Task: estimate the HSE06+D3(BJ) result for monoclinic C₁₀H₄Br₄N₂ in Cc, #9 (remark: doubtful: the cell isn't fully relaxed).
Answer: volume 15.2 Å³ per atom
When it is measured, the volume is 15.21 Å³/atom (110 K, diffraction).

Q: What does PBEsol give for tetragonal MnNa₂SiSe₄ in P4̄, #81 (+0.5% biaxial strain in the (100) plane)?
A: The theoretical smallest direct gap is 1.136 eV.

Q: What does r2SCAN give for tetragonal Ta₂Ge in I4/mmm, #139 (on the lattice of Ta2Sn)?
A: The density of states within about 0.2 eV of the Fermi level is 0.416 states/eV per atom, the mean Fermi velocity is 5.584 10⁵ m/s, the shear modulus (Hill average) is 67.60 GPa, the Young's modulus (Hill average) is 170.3 GPa, the elastic constant C11 is 204.8 GPa and the elastic constant C12 is 77.20 GPa.

Task: estimate the PET-OMat-S (machine-learned potential) result for monoclinic Lu₃S₄ in C2/m, #12.
Answer: bulk modulus 60 GPa

Q: What does PET-OMat-S (machine-learned potential) give for CuGe2As3 in Imm2?
A: The bulk modulus is 61 GPa.

Task: estimate the r2SCAN result for tetragonal PdLaAs in I4₁md, #109.
Answer: volume 22.8 Å³ per atom

Task: estimate the vdW-DF-cx result for tetragonal AlNi₂V in P4/mmm, #123 (+2% biaxial strain in the (001) plane).
Answer: volume 11.8 Å³ per atom

Task: estimate the PBEsol result for tetragonal Zn₂BeMgSe₄ in I4̄2m, #121 (remark: without LO-TO splitting).
Answer: top optical phonon 480 cm⁻¹

Q: What does TM give for monoclinic Zn₃Au₈ in C2/m, #12 (remark: doubtful: it includes the strain energy of another functional's geometry)?
A: The energy of formation is -0.12 eV per atom.

Q: What does vdW-DF-cx give for rhombohedral TlZnN₃O₆ in R3, #146 (on the lattice of CdTlN3O6) (remark: doubtful)?
A: The hole mass (harmonic mean over directions) is 1.685 m_e.

Task: estimate the PBEsol result for Fe6Cu3PdNi2 in P4/mmm.
Answer: lattice constant a 2.528 Å, lattice constant c 21.58 Å, density 9.025 g/cm³, mean distance to the nearest neighbour 2.503 Å, shortest distance from Ni to its first shell of neighbours 2.477 Å and longest distance from Ni to its first shell of neighbours 2.528 Å

Task: estimate the BEEF-vdW result for monoclinic Ti₂CrTe₄ in C2/m, #12 (spins parallel).
Answer: volume 25.7 Å³ per atom

Task: estimate the PBEsol result for IrCo5Ni in Cmmm (+2% biaxial strain in the (100) plane).
Answer: net moment 1.20 μB per atom

Task: estimate the SevenNet-0 (machine-learned potential) result for monoclinic cesium plutonyl chloride in C2/m, #12.
Answer: energy of formation -2.18 eV per atom

Q: What does optB88-vdW give for monoclinic AlCoCl₆ in C2/c, #15?
A: The volume is 20.7 Å³ per atom.

Q: What does rev-vdW-DF2 give for hexagonal AlGa₂N₂P in P6₃mc, #186 (-4.5% uniaxial strain along [1-100], other dimensions held)?
A: The density of states within about 0.4 eV of the Fermi level is 0.071 states/eV per atom, the energy relative to the unstrained cell is 18.78 meV/atom and the uniaxial stress, positive in tension is -9.924 GPa.